Simulation summary

- BiSAt (No. 11), neutral S-on-At antisite, 24-atom host supercell: optB88-vdW calculated largest eigenvalue gap in the neighborhood of the Fermi level 1.328 eV, calculated energy gap between occupied and unoccupied states 0.000 eV
- wurtzite InP (P63mc), Na substituting for In, 1 in 18: hybrid DFT (HSE06) (remark: doubtful: the k-mesh, or the interpolation on it, may be too coarse) calculated largest eigenvalue gap in the neighborhood of the Fermi level 0.990 eV, total spin moment m$_s$ of the cell 2 μB, maximum local spin moment 0.180 μB; vs expt.: InP (P63mc): band gap 1.42 eV (nanostructure, 300 K, photoluminescence)
- Zn₄CsP₂As (P4/mmm): hybrid DFT (HSE06) calculated largest eigenvalue gap in the neighborhood of the Fermi level 0.889 eV, calculated energy gap between occupied and unoccupied states 0.889 eV
- Hg$_2$SiS$_4$ (No. 82), neutral vacant Si site, 35-atom host supercell: DD-PBE0 calculated largest eigenvalue gap in the neighborhood of the Fermi level 1.956 eV, calculated energy gap between occupied and unoccupied states 1.956 eV
- Ca3Co2O6 (R-3c): DFT (r2SCAN) (remark: doubtful: the run may have ended in a false, metastable or unconverged electronic or spin state) calculated largest eigenvalue gap in the neighborhood of the Fermi level 1.567 eV, calculated energy gap between occupied and unoccupied states 0.174 eV; vs expt.: Ca3Co2O6 (R-3c): band gap 1.35 eV (film, UV-visible absorption)
- YSc$_4$In$_3$N$_8$ (No. 6), neutral vacant Sc site (site 3 of 4), 32-atom host supercell: DFT (PBEsol) (remark: doubtful: the moment doesn't fit the electron count, so bands are partly filled on this k-mesh) calculated largest eigenvalue gap in the neighborhood of the Fermi level 1.317 eV, calculated energy gap between occupied and unoccupied states 0.000 eV
- Zn$_3$Se$_2$Te (No. 119), Cl incorporated on the Se sublattice, 1-in-10 replacement: DFT (PBEsol) calculated largest eigenvalue gap in the neighborhood of the Fermi level 0.920 eV, calculated energy gap between occupied and unoccupied states 0.000 eV
- Li$_2$CoCrO$_4$ (No. 10): HSEsol calculated largest eigenvalue gap in the neighborhood of the Fermi level 3.550 eV, calculated energy gap between occupied and unoccupied states 3.550 eV, maximum local spin moment 2.536 μB
- h-GaTe, S incorporated on the Te sublattice, 1-in-16 replacement: HSE06+D3(BJ) calculated largest eigenvalue gap in the neighborhood of the Fermi level 0.853 eV, calculated energy gap between occupied and unoccupied states 0.853 eV; vs expt.: GaTe (P63/mmc): smallest direct gap 1.45 eV (film, optical transmission)
- ZrS3 (P21/m), Rh substituting for Zr, 1 in 8: DSH calculated largest eigenvalue gap in the neighborhood of the Fermi level 1.257 eV, calculated energy gap between occupied and unoccupied states 0.320 eV, total spin moment m$_s$ of the cell 1 μB, maximum local spin moment 0.138 μB; vs expt.: undoped ZrS3 (P21/m): band gap 2.0 eV (roughly, at an unstated temperature)
- AlN (No. 225), Ge incorporated on the N sublattice, 1-in-27 replacement: B1WC calculated largest eigenvalue gap in the neighborhood of the Fermi level 2.713 eV, calculated energy gap between occupied and unoccupied states 0.000 eV, total spin moment m$_s$ of the cell 1 μB, maximum local spin moment 0.311 μB; vs expt.: undoped AlN (wurtzite, P63mc): band gap 6.2 eV (300 K, direct)
- LiFeSn$_2$O$_6$ (No. 15), Ru incorporated on the Fe sublattice, 1-in-4 replacement: hybrid DFT (HSE06) (remark: not the ground state; doubtful) calculated largest eigenvalue gap in the neighborhood of the Fermi level 1.743 eV
- InGa2AlSb4 (P-4m2): DFT (r2SCAN) calculated largest eigenvalue gap in the neighborhood of the Fermi level 0.449 eV, calculated energy gap between occupied and unoccupied states 0.449 eV
- Cd$_2$HgS$_3$ (No. 8): sX-LDA calculated largest eigenvalue gap in the neighborhood of the Fermi level 1.221 eV, calculated energy gap between occupied and unoccupied states 1.221 eV
- TiZrTaSe$_6$, isolated sheet: hybrid DFT (HSE06) calculated largest eigenvalue gap in the neighborhood of the Fermi level 0.281 eV, calculated energy gap between occupied and unoccupied states 0.000 eV
- hexagonal CdTe: DD-PBE0 calculated largest eigenvalue gap in the neighborhood of the Fermi level 1.337 eV, calculated energy gap between occupied and unoccupied states 1.337 eV; vs expt.: CdTe (P63mc): band gap 1.47 eV (film, UV-Vis absorption)
- CdTlN$_3$O$_6$ (No. 146), Se incorporated on the O sublattice (site 1 of 2), doped with 8.33% selenium: r2SCAN+SOC calculated largest eigenvalue gap in the neighborhood of the Fermi level 1.257 eV, calculated energy gap between occupied and unoccupied states 1.257 eV
- Ba2LaRuO6 (R-3): hybrid DFT (HSE06) (remark: not the ground state) calculated largest eigenvalue gap in the neighborhood of the Fermi level 2.260 eV, calculated energy gap between occupied and unoccupied states 2.260 eV, maximum local spin moment 1.905 μB; vs expt.: Ba2LaRuO6 (P-1): ordered moment 1.96 μB (powder, for Ru, neutron diffraction)
- In5AlP2As4 (Cm), neutral Al interstitial, 36-atom cell: hybrid DFT (HSE06) calculated largest eigenvalue gap in the neighborhood of the Fermi level 0.486 eV, calculated energy gap between occupied and unoccupied states 0.000 eV
- Cu$_2$CoGeS$_4$ (No. 121): hybrid DFT (HSE06) (remark: not the ground state) calculated largest eigenvalue gap in the neighborhood of the Fermi level 1.354 eV, calculated energy gap between occupied and unoccupied states 1.354 eV, maximum local spin moment 2.520 μB
- α-quartz SiO2 (P3221): HSE06+SOC calculated largest eigenvalue gap in the neighborhood of the Fermi level 7.809 eV, calculated energy gap between occupied and unoccupied states 7.809 eV; vs expt.: band gap 9.0 eV (quartz, approximate)
- cryolite-type Na$_3$NiF$_6$: PBE0 calculated largest eigenvalue gap in the neighborhood of the Fermi level 4.069 eV, calculated energy gap between occupied and unoccupied states 4.069 eV, maximum local spin moment 0.864 μB
- Rb$_2$OsF$_2$Cl$_4$ (No. 12), neutral vacant F site, 36-atom host supercell: hybrid DFT (HSE06) calculated largest eigenvalue gap in the neighborhood of the Fermi level 1.524 eV, calculated energy gap between occupied and unoccupied states 1.524 eV, total spin moment m$_s$ of the cell 7 μB, maximum local spin moment 1.178 μB
- hexagonal Gd$_2$O$_3$ (No. 164), Mo incorporated on the Gd sublattice, 1-in-12 replacement: hybrid DFT (HSE06) (remark: doubtful) calculated largest eigenvalue gap in the neighborhood of the Fermi level 3.415 eV; vs expt.: undoped Gd2O3 (cubic, Ia-3): band gap 5.4 eV
- La2Zr2O7 (Fd-3m), P substituting for O (next to 4 La), 1 in 28: TPSSh calculated largest eigenvalue gap in the neighborhood of the Fermi level 2.747 eV, calculated energy gap between occupied and unoccupied states 1.181 eV, total spin moment m$_s$ of the cell 1 μB, maximum local spin moment 0.330 μB
- rhombohedral CdSnO$_3$: SOGGA11 calculated largest eigenvalue gap in the neighborhood of the Fermi level 1.850 eV, calculated energy gap between occupied and unoccupied states 1.850 eV; vs expt.: band gap 3.07 eV (ilmenite)
- orthorhombic Ca$_3$Mn$_2$O$_7$ (No. 36): DFT (LDA) (remark: not the ground state) calculated largest eigenvalue gap in the neighborhood of the Fermi level 0.491 eV, calculated energy gap between occupied and unoccupied states 0.491 eV; vs expt.: band gap 1.29 eV (polycrystal, 295 K, diffuse reflectance)
- Cs$_2$GeP$_2$ (No. 72), neutral Cs self-interstitial, 30-atom host supercell: DFT (r2SCAN) calculated largest eigenvalue gap in the neighborhood of the Fermi level 1.365 eV, calculated energy gap between occupied and unoccupied states 0.000 eV
- Li$_2$EuGeS$_4$ (No. 121), Pb incorporated on the Li sublattice, 1-in-8 replacement: hybrid DFT (HSE06) calculated largest eigenvalue gap in the neighborhood of the Fermi level 0.675 eV, calculated energy gap between occupied and unoccupied states 0.675 eV, total spin moment m$_s$ of the cell 27 μB, maximum local spin moment 6.710 μB; vs expt.: undoped Li2EuGeS4 (tetragonal, I-42m): band gap 2.54 eV
- vacancy-ordered double perovskite Rb2TeI6 (P4/mnc): r2SCAN-L calculated largest eigenvalue gap in the neighborhood of the Fermi level 1.620 eV, calculated energy gap between occupied and unoccupied states 1.620 eV; vs expt.: optical gap 1.46 eV (300 K, diffuse reflectance)
- MgBe2Se3 (Cc), S substituting for Se (next to 3 Be and 1 Mg), 4.17% S: hybrid DFT (HSE06) (remark: doubtful: the cell may not be fully relaxed) calculated largest eigenvalue gap in the neighborhood of the Fermi level 3.527 eV, calculated energy gap between occupied and unoccupied states 3.527 eV
- SnSe, Ag substituting for Sn in a sheet, 1 in 18: SG4 calculated largest eigenvalue gap in the neighborhood of the Fermi level 0.652 eV, calculated energy gap between occupied and unoccupied states 0.000 eV